Simulation summary

HSE06 run on Cs2SiS3 in C2/m, #12, -2.25% [010] uniaxial strain, lateral dimensions fixed finished: calculated smallest direct gap = 4.073 eV
HSE06+D3 run on ZrSe2Br2 in C2/m, #12, biaxial ε_∥ = -2.4%, (001) plane finished: calculated smallest direct gap = 2.123 eV, energy relative to the unstrained cell = 9.279 meV/atom, mean in-plane stress, positive in tension = -2.212 GPa
TASK run on trirutile ZnTa2O6, +1.5% [001] uniaxial strain finished: calculated smallest direct gap = 4.004 eV; vs experiment: unstrained ZnTa2O6 (Pbcn): band gap = 4.36 eV
MS2 run on InAl2NP2 in Imm2, #44, biaxial ε_∥ = +3%, (001) plane finished: calculated smallest direct gap = 1.299 eV
PBEsol run on Cd2MgS3 (cadmium magnesium sulfide) in P63mc, #186 finished: calculated smallest direct gap = 1.581 eV
HSE06 run on RbAu3Se2 in P-3m1 finished: calculated smallest direct gap = 2.880 eV
DSH run on YScIn2N4 in R-3m finished: calculated smallest direct gap = 3.180 eV
HISS run on rutile SnO2 in P42/mnm, +2.4% shear strain between [001] and [110] finished: calculated smallest direct gap = 4.382 eV, energy relative to the unstrained cell = 2.368 meV/atom, shear stress = 2.688 GPa; vs experiment: unstrained SnO2 (tetragonal, P42/mnm): band gap = 3.6 eV
GW (G0W0@r2SCAN) run on Sr2H4SeS3 in Cm finished: calculated smallest direct gap = 5.611 eV
DD-RSH-CAM run on Sr2P2O7 in C2/m, #12 finished: calculated smallest direct gap = 9.752 eV
r2SCAN run on Ca3Ga2Sb4 (calcium gallium antimonide) in C2/c, #15 finished: calculated smallest direct gap = 0.222 eV
HSE06 run on CaGe2O5 in P-1, #2, biaxially strained by +2% in the (100) plane, cell otherwise fixed finished: calculated smallest direct gap = 4.192 eV, mean in-plane stress, positive in tension = 6.623 GPa
HSE06 run on In3GaAlP5 in Cm, at 6 GPa finished: calculated smallest direct gap = 2.429 eV
HSE06 run on ordered Hf0.5Ti0.5O2 in Pmc21, #26 finished: calculated smallest direct gap = 4.623 eV
HSE06 run on sphalerite ZnSe, +3% [001] uniaxial strain finished: calculated smallest direct gap = 2.327 eV; vs experiment: unstrained ZnSe (zincblende, F-43m): band gap = 2.67 eV
GLLB-SC run on AuBr (gold bromide) in I41/amd, #141, using the AuCl cell parameters finished: calculated smallest direct gap = 2.765 eV
HSE06 run on Bi2Te2O7 in C2/m, #12, -1% [100] uniaxial strain finished: calculated smallest direct gap = 4.127 eV
HSE06 run on Sc2TiO5 (scandium titanium oxide) in Cmcm, #63 finished: calculated smallest direct gap = 5.022 eV
PBEsol+D3(BJ) run on RbKMgH4 (rubidium potassium magnesium hydride) in I4mm, #107, at a pressure of 5 GPa finished: calculated smallest direct gap = 3.822 eV
PBEsol run on In6WO12 in R-3, -1.2% uniaxial strain along [0001] finished: calculated smallest direct gap = 2.155 eV
r2SCAN+rVV10 run on RbZn4P2As in P4/mmm, #123 finished: calculated smallest direct gap = 0.495 eV
GAM run on K2NaOBr in P4/mmm finished: calculated smallest direct gap = 1.114 eV
HSE12s run on GeS in P3m1, #156, biaxially strained by +2% in the (0001) plane, cell otherwise fixed finished: calculated smallest direct gap = 2.112 eV; vs experiment: unstrained GeS (Pnma): smallest direct gap = 1.6 eV (single crystal, room-temperature absorption)
PBE0+SOC run on In3GaAl2As6 (indium gallium aluminum arsenide) in P-4m2, #115, using the In3GaAl2Sb6 cell parameters (remark: doubtful: the k-mesh, or the interpolation on it, may be too coarse) finished: calculated smallest direct gap = 0.583 eV